First-principles data

scheelite-type lutetium orthovanadate | PBE | magnetic moment: 0.00 μ_B/atom
Fe<sub>5</sub>NiAs<sub>6</sub> in C2/m | r2SCAN | energy relative to competing phases: 42 meV atom⁻¹ | DOS(E<sub>F</sub>): 0.30 per eV per atom
LiFeBr<sub>4</sub> in P2<sub>1</sub>/c | r2SCAN+rVV10 | calculated band gap E<sub>g</sub>: 1.76 eV
Li<sub>5</sub>Fe<sub>3</sub>O<sub>8</sub> in F222 | r2SCAN+U | average volume per atom: 8.7 Å^3/atom
calcium hydroxide-II | r2SCAN+rVV10 | D<sub>calc</sub>: 2.65 g cm⁻³ | energy relative to competing phases: 12 meV atom⁻¹ | cohesion energy: 4.56 eV atom⁻¹; vs experiment: Ca(OH)2 (P-3m1): cohesive energy = 2097.9 kJ/mol (298 K, standard enthalpy of atomisation); Ca(OH)2 (portlandite, P-3m1): density = 2.23 g/cm³
Pt<sub>2</sub>CuAl in I4/mmm | r2SCAN, harmonic | r2SCAN frequency of the lowest optical mode at Γ (negative values denote imaginary frequencies): 97 cm-1 | highest zone-centre mode frequency from r²SCAN, neglecting LO–TO splitting: 281 cm-1 | ω<sub>min</sub> at cell-doubling q-points (r2SCAN, negative if imaginary): 18 cm-1 | frequency of the most unstable phonon mode from r2SCAN (negative, or 0 if all modes are stable): 0 cm-1 | maximum phonon frequency (r2SCAN): 319 cm-1 | mean vibrational frequency from the r²SCAN functional: 167 cm-1
NaZnBO<sub>3</sub> in C2/c | HSE06 | magnetic moment: 0.00 μ_B/atom
lithium manganese(III) oxide in Pnma | r2SCAN+U+rVV10 | formation energy from the elements: -2.16 eV atom⁻¹; vs experiment: LiMnO2 (Pmmn): formation enthalpy = -839.4 kJ/mol (powder, 300 K)
TiGe<sub>2</sub>O<sub>6</sub> in Pmn2<sub>1</sub> | r2SCAN | electronic contribution to the dielectric constant from r2SCAN: 4.92
Pb<sub>3</sub>FeAs<sub>8</sub>O<sub>24</sub> in P-31m | r2SCAN+U+rVV10 (remark: the magnetic order is undecided) | highest magnetic moment on any atom: 3.66 μB | μ_0M_s: 0.11 T | energetic preference for ferromagnetism over the lowest-lying alternative ordering: 0.0 meV per magnetic atom
Sr4Ni3O9 in Imm2 | r2SCAN | D<sub>calc</sub>: 5.53 g cm⁻³ | cohesion energy: 5.01 eV atom⁻¹
chalcopyrite copper aluminum disulfide | r2SCANh | magnetic moment: 0.00 μ_B/atom
CsAu in P-62m | r2SCAN | magnetic moment: 0.00 μ_B/atom
matlockite-type bismuth oxyiodide | optB86b-vdW | magnetic moment: 0.00 μ_B/atom
Li<sub>2</sub>CoH<sub>7</sub> in Fmm2 | r2SCAN | D<sub>calc</sub>: 1.94 g cm⁻³ | cohesion energy: 2.64 eV atom⁻¹
rock-salt neptunium antimonide | PBE | D<sub>calc</sub>: 9.74 g cm⁻³ | cohesion energy: 4.17 eV atom⁻¹ | DOS(E<sub>F</sub>): 3.26 per eV per atom
Rb<sub>4</sub>ZnCrSe<sub>4</sub> in Cmme | PBE | magnetic moment: 0.00 μ_B/atom
CsAuO<sub>2</sub> in Cmcm | r2SCAN | average volume per atom: 24.7 Å^3/atom
PtCuGa in Imm2 | r2SCAN | average volume per atom: 13.7 Å^3/atom
Gd<sub>4</sub>C<sub>2</sub>H<sub>2</sub>Se in R-3m | r2SCAN | highest magnetic moment on any atom: 6.95 μB | μ_0M_s: 0.00 T | energetic preference for ferromagnetism over the lowest-lying alternative ordering: -1 meV per magnetic atom
ZrRh in Pnma | r2SCAN | average volume per atom: 18.1 Å^3/atom; vs experiment: volume = 19.66 Å³/atom (diffraction)
magnesium sulfide in P6<sub>3</sub>/mmc | G₀W₀@r2SCAN | minimum direct G0W0 band gap (r2SCAN starting point): 4.91 eV | energy of the minimum direct gap above E<sub>g</sub> in r²SCAN-based G₀W₀: 0.00 eV
orthorhombic barium orthosilicate | an optimally tuned hybrid with spin-orbit coupling | calculated band gap E<sub>g</sub>: 7.69 eV
(01-15)-oriented ZrNbIr<sub>2</sub>Sn<sub>2</sub> surface in R3m | r2SCAN | surface energy γ: 1.88 J m-2
MgHg4Te5 in I-4m2 | HSE06 | average volume per atom: 35.1 Å^3/atom
scheelite lanthanum niobate | r2SCAN+rVV10 | D<sub>calc</sub>: 5.85 g cm⁻³ | energy relative to competing phases: -81 meV atom⁻¹ | cohesion energy: 7.20 eV atom⁻¹; vs experiment: LaNbO4 (monoclinic, C2/c): density = 5.906 g/cm³ (powder, X-ray density, XRD unit cell)
Nb<sub>3</sub>Sb<sub>2</sub>Te<sub>5</sub> in I-43m | HSE06 | calculated direct gap E<sub>g</sub>^dir: 1.50 eV
TaFe5Al2 in I41md | r2SCAN | average volume per atom: 12.8 Å^3/atom
ReO3-type CaHfF<sub>6</sub> | r2SCAN0 | formation energy from the elements: -4.25 eV atom⁻¹
ThSiAs in P4/nmm | r2SCAN+rVV10 | average volume per atom: 23.3 Å^3/atom
Mg<sub>3</sub>MnO<sub>4</sub> in Pmn2<sub>1</sub> | r2SCAN+rVV10 | modulus of rigidity (G): 42 GPa | Young's modulus: 114 GPa
CsB3H8 in Cmcm | AFQMC on cohesion (with the RPA's size correction) | auxiliary-field QMC cohesive energy E<sub>coh</sub>: 3.39 eV atom⁻¹ | relative correlation contribution to the cohesive energy: 23 %